{"compound": "Bi2Sb4Te9", "system": "two-dimensional crystal", "method": "DFT-PBE", "ionization potential (IP) [eV]": 5.10}
{"compound": "TiTaNbC3", "space_group": "P3m1", "system": "substitutional phosphorus on the carbon site (P_C) (next to 3 Ta and 3 Ti), 3.7% P doping", "method": "DFT-PBEsol", "average DOS within approximately ±0.4 eV of the Fermi level [states/eV per atom]": 0.316}
{"compound": "VNbC2", "space_group": "R-3m", "system": "neutral interstitial oxygen (O_i), 28-atom simulation cell", "method": "PW91+U", "average DOS within approximately ±0.4 eV of the Fermi level [states/eV per atom]": 0.412}
{"compound": "MoSTe", "space_group": "P3m1", "system": "substitutional phosphorus on the tellurium site (P_Te) (site 3 of 4), substitution level 1/12", "method": "PBE+D3(BJ)", "substitutional energy [eV]": 0.36}
{"compound": "In2Ga2Al3Sb7", "space_group": "Cm", "method": "DFT-r2SCAN", "cell parameter a [Å]": 7.684, "cell length b [Å]": 4.437, "c-axis lattice parameter [Å]": 25.53}
{"compound": "Bi4S3Se3", "space_group": "C2/m", "system": "two-dimensional crystal, 1 ML", "method": "PBE+D3(BJ)", "energy of cleavage [J/m²]": 0.37}
{"compound": "Sn3GeSi8", "space_group": "P1", "method": "DFT-PBE", "electron band mass [m_0]": 0.27}
{"compound": "Ga3Al3As2P4", "space_group": "Cm", "method": "PBE+D3(BJ)", "remark": "doubtful", "electron band mass [m_0]": 0.36}
{"compound": "SrCu2Ga", "space_group": "R-3m", "system": "Cd substituting for Ga, 12.5% Cd", "method": "DFT-r2SCAN", "average DOS within approximately ±0.4 eV of the Fermi level [states/eV per atom]": 0.419}
{"compound": "SrTiO3 (strontium titanium trioxide)", "space_group": "R3m", "lab value": "SrTiO3 (cubic perovskite, Pm-3m): electronic permittivity = 5.1 (single crystal, ellipsometry); SrTiO3 (cubic, Pm-3m): refractive index = 2.41 (mean index)", "method": "DFT-PBEsol", "average high-frequency dielectric constant": 6.245, "mean long-wavelength refractive index": 2.499}
{"compound": "SnSiGe2", "space_group": "P1", "method": "DFT-PBE", "cell parameter a [Å]": 4.168, "cell length b [Å]": 7.208, "c-axis lattice parameter [Å]": 7.241}
{"compound": "SrRuO3 (monostrontium ruthenate)", "space_group": "Cmcm", "system": "neutral ruthenium-site vacancy (V_Ru), 30-atom simulation cell", "method": "DFT-PBEsol", "average DOS within approximately ±0.4 eV of the Fermi level [states/eV per atom]": 0.674}
{"compound": "Li3Ag2F5", "space_group": "Immm", "method": "vdW-DF", "average volume per atom [Å³/atom]": 12.8}
{"compound": "BaSn5", "space_group": "P6/mmm", "method": "DFT-PBE", "average DOS within approximately ±0.4 eV of the Fermi level [states/eV per atom]": 0.491}
{"compound": "Y2Sc2AlInN6", "space_group": "C2", "method": "DFT-PBE", "electron band mass [m_0]": 0.41}
{"compound": "Mg4OF6", "space_group": "P42/nmc", "method": "DFT (LDA)", "formation enthalpy [eV atom⁻¹]": -3.48}